First-principles data

## Ir2FeGa (P42/mmc)
r²SCAN results
largest site-resolved magnetic moment: 3.41 μ_B
saturation magnetic polarisation J_s: 0.48 T
spin polarization ratio at the Fermi energy (absolute value): 6 %
energetic preference for ferromagnetism over the lowest-lying alternative ordering: -40 meV per magnetic atom

## Mn2FeMoO6 (P1)
r2SCAN+U results
largest site-resolved magnetic moment: 4.07 μ_B
saturation magnetic polarisation J_s: 0.63 T
experiment: Mn2FeMoO6 (R3): ordered moment = 4 μB (for Mn, 10 K, powder neutron diffraction)

## Au2 Pd1 V2 (C2/m, no. 12)
r²SCAN results
largest site-resolved magnetic moment: 2.21 μ_B
saturation magnetic polarisation J_s: 0.00 T
spin polarization ratio at the Fermi energy (absolute value): 0.00 %
energetic preference for ferromagnetism over the lowest-lying alternative ordering: -117 meV per magnetic atom

## Fe1 S4 Y2 (R-3m, no. 166)
r2SCAN+rVV10 results
remark: the magnetic order is undecided
largest site-resolved magnetic moment: 3.53 μ_B
saturation magnetic polarisation J_s: 0.30 T
energetic preference for ferromagnetism over the lowest-lying alternative ordering: 0.0 meV per magnetic atom

## Ba1 C1 Ni1 (P3, no. 143)
r²SCAN results
remark: the magnetic order is undecided
largest site-resolved magnetic moment: 0.79 μ_B
saturation magnetic polarisation J_s: 0.07 T
spin polarization ratio at the Fermi energy (absolute value): 39 %
energetic preference for ferromagnetism over the lowest-lying alternative ordering: 0.0 meV per magnetic atom

## CuCrTiO4 (P-1)
r2SCAN+U results
remark: the magnetic order is undecided
largest site-resolved magnetic moment: 2.46 μ_B
saturation magnetic polarisation J_s: 0.00 T
energetic preference for ferromagnetism over the lowest-lying alternative ordering: -2 meV per magnetic atom

## Nb1 Sb2 Th2 Ti1 (Immm, no. 71)
r²SCAN results
largest site-resolved magnetic moment: 0.43 μ_B
saturation magnetic polarisation J_s: 0.02 T
spin polarization ratio at the Fermi energy (absolute value): 4 %

## C1 Fe3 Si1 (Cmcm, no. 63)
GGA-PBEsol results
largest site-resolved magnetic moment: 1.56 μ_B
saturation magnetic polarisation J_s: 0.00 T
spin polarization ratio at the Fermi energy (absolute value): 0.00 %
energetic preference for ferromagnetism over the lowest-lying alternative ordering: -17 meV per magnetic atom

## Ba1 H6 Ru1 V1 (Cc, no. 9)
r2SCANh results
largest site-resolved magnetic moment: 1.87 μ_B
saturation magnetic polarisation J_s: 0.00 T
energetic preference for ferromagnetism over the lowest-lying alternative ordering: -31 meV per magnetic atom

## Ca1 Co1 Cr1 Se6 W1 (P3m1, no. 156)
r²SCAN results
remark: the magnetic order is undecided
largest site-resolved magnetic moment: 2.89 μ_B
saturation magnetic polarisation J_s: 0.16 T
energetic preference for ferromagnetism over the lowest-lying alternative ordering: 0.0 meV per magnetic atom

## Mn3Cu4Si (C2)
r²SCAN results
largest site-resolved magnetic moment: 3.53 μ_B
saturation magnetic polarisation J_s: 0.00 T
spin polarization ratio at the Fermi energy (absolute value): 0.00 %
energetic preference for ferromagnetism over the lowest-lying alternative ordering: -94.7 meV per magnetic atom

## Ca6 Ge4 La2 Mn3 Ni1 O24 (R-3, no. 148)
r²SCAN results
largest site-resolved magnetic moment: 2.47 μ_B
saturation magnetic polarisation J_s: 0.30 T
energetic preference for ferromagnetism over the lowest-lying alternative ordering: 5 meV per magnetic atom

## Cr1 Mo5 S8 Tb1 (P1, no. 1)
r²SCAN results
remark: 4f moments left out
largest site-resolved magnetic moment: 1.59 μ_B
saturation magnetic polarisation J_s: 0.00 T
energetic preference for ferromagnetism over the lowest-lying alternative ordering: -4 meV per magnetic atom

## tricobalt nitride (P6322, no. 182)
r²SCAN results
largest site-resolved magnetic moment: 1.35 μ_B
saturation magnetic polarisation J_s: 0.00 T
spin polarization ratio at the Fermi energy (absolute value): 0.00 %
energetic preference for ferromagnetism over the lowest-lying alternative ordering: -21 meV per magnetic atom

## Al1 Cr1 Cu1 O4 (C2/c, no. 15)
r2SCAN+U results
largest site-resolved magnetic moment: 2.39 μ_B
saturation magnetic polarisation J_s: 0.34 T
energetic preference for ferromagnetism over the lowest-lying alternative ordering: -74 meV per magnetic atom

## Co1 Rh2 Zr1 (P4/mmm, no. 123)
r²SCAN results
largest site-resolved magnetic moment: 2.09 μ_B
saturation magnetic polarisation J_s: 0.47 T
spin polarization ratio at the Fermi energy (absolute value): 48 %
energetic preference for ferromagnetism over the lowest-lying alternative ordering: 38 meV per magnetic atom